Simulation summary

compound & symmetry & system & method & remark & result & observed \\
\hline
Sr4Au4As3P & Imm2 & -0.5% biaxial strain in the (001) plane & PBEsol & doubtful: the gap is so narrow that the bands may be crossed or inverted & computed band gap 0.04 eV & - \\
SrCa3Cu2 & P4mm, No. 99 & - & r²SCAN & - & density of states within about 0.2 eV of the Fermi level 0.889 states/eV per atom; Drude plasma energy (mean over directions) 4.414 eV; Drude plasma energy (in the basal plane) 4.357 eV; Drude plasma energy (along c) 4.528 eV; resistivity times mean free path, ρλ (mean over directions) 14.49 10⁻¹⁶ Ω m²; resistivity times mean free path, ρλ (in the basal plane) 14.09 10⁻¹⁶ Ω m² & - \\
BaN2 & C2/c, No. 15 & - & r²SCAN+SOC & - & volume 18.5 Å³/atom & volume = 18.39 Å³/atom (295 K, diffraction) \\
TaRhNiCu & I-4m2 & - & r²SCAN+rVV10 & - & density of states within about 0.2 eV of the Fermi level 0.434 states/eV per atom; mean Fermi velocity 4.912 10⁵ m/s & - \\
CuZnHgBS4 & I-4, No. 82 & - & MACE-MPA-0 (machine-learned potential) & - & formation energy -0.39 eV/atom & - \\
Zr3S2Se2Te2 & P3m1, No. 156 & - & r²SCAN+rVV10 & without LO-TO splitting & highest zone-center phonon frequency 302 cm-1 & - \\
In2B4As3Bi3 & P3m1 & on the lattice of In2B4As3Sb3 & PET-OMAD-S (machine-learned potential) & without LO-TO splitting & highest zone-center phonon frequency 659 cm-1 & - \\
Li2TaNb5O16 & P1, No. 1 & - & vdW-DF2 & - & volume 12.3 Å³/atom & - \\
Co4Al3GaGe4 & I4mm, No. 107 & - & r²SCAN & - & volume 14.1 Å³/atom & - \\
KAcPb2Se4 & I4/mmm & - & PBEsol & - & hole mass (harmonic mean over directions) 0.165 m_e; shear modulus (Hill average) 23.81 GPa; Young's modulus (Hill average) 61.13 GPa; elastic constant C11 120.7 GPa; elastic constant C12 13.49 GPa & - \\
AlInWO6 & P312, No. 149 & biaxial ε∥ = +2%, (10-10) plane & PBE0 & - & computed smallest direct gap 4.558 eV & - \\
Sb2ScAlO6 & R3m, No. 160 & - & SCAN0 & - & computed band gap 5.36 eV & - \\
ZnBAlS4 & I-4 & - & PBEsol & - & static dielectric constant 8.3 & - \\
wurtzite CdSe & P6_3mc, No. 186 & -1.5% biaxial strain parallel to (0001), zero out-of-plane strain & optB86b-vdW & - & computed smallest direct gap 0.515 eV & unstrained CdSe (P63mc): band gap = 1.7 eV (300 K) \\
Ga2Al3N5 & I4/mmm, No. 139 & under 2 GPa & r²SCAN & doubtful: the result may have an error that comes from the set-up or the analysis & lowest optical phonon at the zone centre (negative if imaginary) 133.0 cm⁻¹ & - \\
ZnLa2SiO6 & R-3 & - & PBEsol & - & lowest optical phonon at the zone centre (negative if imaginary) 51.08 cm⁻¹; mean electronic relative permittivity 4.968; long-wavelength refractive index (mean over directions) 2.229; birefringence (extraordinary less ordinary index) -0.039 & - \\
CaIrRuGe2 & I-4m2 & on the lattice of CaCoRuGe2 & PBEsol & - & density of states within about 0.2 eV of the Fermi level 0.544 states/eV per atom & - \\
ScInN2 & R3m & - & MACE-MPA-0 (machine-learned potential) & - & volume 15.4 Å³/atom & - \\
Rb4HCl2Br & P2/m & +1% uniaxial strain along [100] & PBEsol+D3(BJ) & - & volume 32.9 Å³/atom & - \\
Ba2AgCuS4 & P4/mmm & - & HSE06 & - & lowest optical phonon at the zone centre (negative if imaginary) 58.77 cm⁻¹ & - \\
CsAlC2S6 & R-3, No. 148 & - & HSE06 & - & computed band gap 1.83 eV & - \\
LaYCu2Si2 & P-3m1, No. 164 & - & PBEsol & - & bulk modulus 97 GPa & - \\
InGa2Al3As4Sb2 & Cm, No. 8 & uniaxial strain ε = -3% along [100] & r²SCAN & - & energy relative to the unstrained cell 7.114 meV/atom; uniaxial stress, positive in tension -2.924 GPa & - \\
MoTeS4 & P2/m, No. 10 & biaxial ε∥ = +2%, (100) plane & rVV10 & doubtful: it relaxed to a cell whose proportions differ from the given one's by over 8%; without LO-TO splitting & highest zone-center phonon frequency 293 cm-1 & - \\